1. Co3RhAs4 (space group Pm, monoclinic): DFT-PBEsol mean atomic volume 13.5 Å^3/atom
2. NaCd2AlSe4 (space group I-4, tetragonal), under 2 GPa: DFT-r2SCAN mean atomic volume 26.6 Å^3/atom
3. LaSn (space group Cmcm, orthorhombic): SG4 mean atomic volume 30.9 Å^3/atom
4. HfSnSSe3 (space group P3m1, trigonal), under 1.5 GPa: rVV10 mean atomic volume 24.8 Å^3/atom
5. Zr4CN (space group Cmmm): optB86b-vdW mean atomic volume 16.4 Å^3/atom
6. MgZn4SSe4 (space group R3m): PET-OMAD-S (machine-learned potential) mean atomic volume 22.4 Å^3/atom
7. K3Mg2F7 (space group I4/mmm, tetragonal): r2SCAN+D3(BJ)-ATM mean atomic volume 13.7 Å^3/atom
8. Ta3Au (space group Cmmm, orthorhombic): vdW-DF-cx mean atomic volume 17.4 Å^3/atom; vs experiment: Ta3Au (Pm-3n): volume = 17.78 Å³/atom (diffraction)
9. BaAuIn3 (space group I4mm, tetragonal), +2% isotropic strain within the (110) plane: PET-MAD-S 1.6 (machine-learned potential) mean atomic volume 28.4 Å^3/atom
10. Ga3VO7 (space group R3m), -1% biaxial strain in the (11-20) plane: DFT-PBEsol mean atomic volume 11.8 Å^3/atom
11. SnPb5Si2 (space group Amm2, orthorhombic): DFT-r2SCAN mean atomic volume 34.9 Å^3/atom
12. Cd2SSe (space group I41/amd, tetragonal): optB88-vdW mean atomic volume 22.6 Å^3/atom